Simulation summary

When Ge3Si3N8 in R3, #146 is calculated with HSE06, the calculated maximum gap around the Fermi energy is 4.680 eV and the calculated highest occupied to lowest unoccupied eigenvalue gap is 4.680 eV. When SnSi2C3 in Imm2 is calculated with PBE+D3, the calculated maximum gap around the Fermi energy is 1.058 eV and the calculated highest occupied to lowest unoccupied eigenvalue gap is 1.058 eV. When the point defect O_F in CrF2 (chromium(II) fluoride) in P2_1/c, #14 (4.17% O doping, -1.2% biaxial strain in the (100) plane) is calculated with PBE0, the calculated maximum gap around the Fermi energy is 2.662 eV, the calculated highest occupied to lowest unoccupied eigenvalue gap is 2.662 eV, the net magnetic moment of the simulation cell (spin only) is 47 Bohr magnetons and the maximum site-projected spin moment is 3.108 Bohr magnetons. When the point defect Hg_In in InGaN2 in P3m1, #156 (1-in-9 replacement) is calculated with B3LYP, the calculated maximum gap around the Fermi energy is 0.663 eV, the calculated highest occupied to lowest unoccupied eigenvalue gap is 0.000 eV, the net magnetic moment of the simulation cell (spin only) is 0.998 Bohr magnetons and the maximum site-projected spin moment is 0.180 Bohr magnetons. In experiments on In0.5Ga0.5N (alloy, wurtzite, P63mc), the band gap is 1.75 eV (film, 295 K, optical absorption). We ran r²SCAN+D3(BJ) on the point defect V_Mo^{0} (site 1 of 2) in W2Mo2S7Te in P3m1, #156 (36 atoms per supercell) and found that its calculated maximum gap around the Fermi energy is 0.436 eV and its calculated highest occupied to lowest unoccupied eigenvalue gap is 0.436 eV. When the point defect P_Si (site 8 of 10) in SnGeSi10 in Cm, #8 (with 3.33% phosphorus) is calculated with r2SCAN, the calculated maximum gap around the Fermi energy is 0.227 eV and the calculated highest occupied to lowest unoccupied eigenvalue gap is 0.000 eV. We ran PBE0 on the point defect Te_Pb^{0} (site 5 of 6) in Pb2SeTe in P1, #1 (24 atoms per supercell) (remark: doubtful) and found that its calculated maximum gap around the Fermi energy is 0.931 eV and its calculated highest occupied to lowest unoccupied eigenvalue gap is 0.931 eV. When undoped PbSe0.5Te0.5 (alloy, Fm-3m) is measured, the band gap is 0.3 eV (300 K, optical gap). We ran PBEsol on a neutral Si-on-Ge antisite (site 1 of 4) in Ge2Si3 in R3m (40-atom cell) (remark: doubtful: the k-points may have missed a band edge, or a crossing of bands) and found that its calculated maximum gap around the Fermi energy is 0.522 eV and its calculated highest occupied to lowest unoccupied eigenvalue gap is 0.522 eV. We ran HSE03 on the point defect Sb_Si (site 2 of 2) in α-silicon nitride (1-in-12 replacement) and found that its calculated maximum gap around the Fermi energy is 1.957 eV, its calculated highest occupied to lowest unoccupied eigenvalue gap is 1.007 eV, its net magnetic moment of the simulation cell (spin only) is 1 Bohr magnetons and its maximum site-projected spin moment is 0.242 Bohr magnetons. Experiment gives undoped Si3N4 (P31c) an optical gap of 5.6 eV (powder, diffuse reflectance edge). We ran HSE06 on 2H-tungsten diselenide (at a (0001) biaxial strain of -0.5%) and found that its calculated maximum gap around the Fermi energy is 1.382 eV and its calculated highest occupied to lowest unoccupied eigenvalue gap is 1.382 eV. Experimentally, unstrained WSe2 (P63/mmc) has a band gap of 1.21 eV (indirect, bulk). When MgCd2Zn3O6 in Cm, #8 is calculated with PBE, the calculated maximum gap around the Fermi energy is 0.524 eV and the calculated highest occupied to lowest unoccupied eigenvalue gap is 0.524 eV. We ran HSE06@PBE on the point defect Ta_Li^{0} (site 2 of 3) in Li5TaO5 in C2/m, #12 (33 atoms per supercell) and found that its calculated maximum gap around the Fermi energy is 3.511 eV and its calculated highest occupied to lowest unoccupied eigenvalue gap is 1.469 eV. We ran HSE06 on GeSi6 in P1 and found that its calculated maximum gap around the Fermi energy is 1.172 eV and its calculated highest occupied to lowest unoccupied eigenvalue gap is 1.172 eV. We ran HSE06 on the point defect V_O^{0} (next to 3 Ga and 1 Sc) in Sc2Ga2SiO8 in C2/m, #12 (39 atoms per supercell) and found that its calculated maximum gap around the Fermi energy is 3.811 eV and its calculated highest occupied to lowest unoccupied eigenvalue gap is 3.811 eV. We ran PBE+D3(BJ) on SnPtS4 in P2/m (under -2.25% of biaxial strain in the (001) plane ({10-10} on the underlying hexagonal axes)) and found that its calculated maximum gap around the Fermi energy is 0.588 eV and its calculated highest occupied to lowest unoccupied eigenvalue gap is 0.588 eV. We ran HSEsol on ZnSe2O5 (zinc diselenite) in Pbcn, #60 and found that its calculated maximum gap around the Fermi energy is 4.233 eV and its calculated highest occupied to lowest unoccupied eigenvalue gap is 4.233 eV. When Mg2STe in P3m1, #156 is calculated with HSE06, the calculated maximum gap around the Fermi energy is 2.431 eV and the calculated highest occupied to lowest unoccupied eigenvalue gap is 2.431 eV. When the point defect V_O^{0} in Mg2GeO4 (magnesium orthogermanate) in Fd-3m, #227 (28 atoms per supercell) is calculated with HSE06@PBE, the calculated maximum gap around the Fermi energy is 3.397 eV and the calculated highest occupied to lowest unoccupied eigenvalue gap is 3.397 eV. Measurements on Mg2GeO4 (spinel, Fd-3m) find an optical gap of 5.1 eV (film, spectroscopic ellipsometry). When the point defect V_Ta^{0} (site 1 of 2) in MgHfTa2O8 in C2, #5 (24 atoms per supercell) is calculated with PBE, the calculated maximum gap around the Fermi energy is 2.859 eV and the calculated highest occupied to lowest unoccupied eigenvalue gap is 0.019 eV. We ran SCAN on SnSi5C6 in P3m1, #156 and found that its calculated maximum gap around the Fermi energy is 1.232 eV and its calculated highest occupied to lowest unoccupied eigenvalue gap is 1.232 eV. When Mo4S4SeTe3 in P3m1, #156 is calculated with r²SCAN0, the calculated maximum gap around the Fermi energy is 1.048 eV and the calculated highest occupied to lowest unoccupied eigenvalue gap is 1.048 eV. When the point defect V_C^{0} (site 1 of 8) in SnSi7C8 in Cm, #8 (32 atoms per supercell) is calculated with HSE06@PBE (remark: doubtful: the cell, or its vacuum, may be too small for this result), the calculated maximum gap around the Fermi energy is 2.006 eV and the calculated highest occupied to lowest unoccupied eigenvalue gap is 2.006 eV. When Mg2ZnPAs in P3m1, #156 is calculated with mBJ, the calculated maximum gap around the Fermi energy is 1.337 eV and the calculated highest occupied to lowest unoccupied eigenvalue gap is 1.337 eV. We ran GFN1-xTB (tight binding) on SiGe in Imm2, #44 and found that its calculated maximum gap around the Fermi energy is 0.206 eV and its calculated highest occupied to lowest unoccupied eigenvalue gap is 0.206 eV. Experiment gives Si0.5Ge0.5 (alloy, amorphous) an optical gap of 1.45 eV (film, hydrogenated a-Si,Ge:H, about 50 at.% Ge, glow discharge, Tauc plot).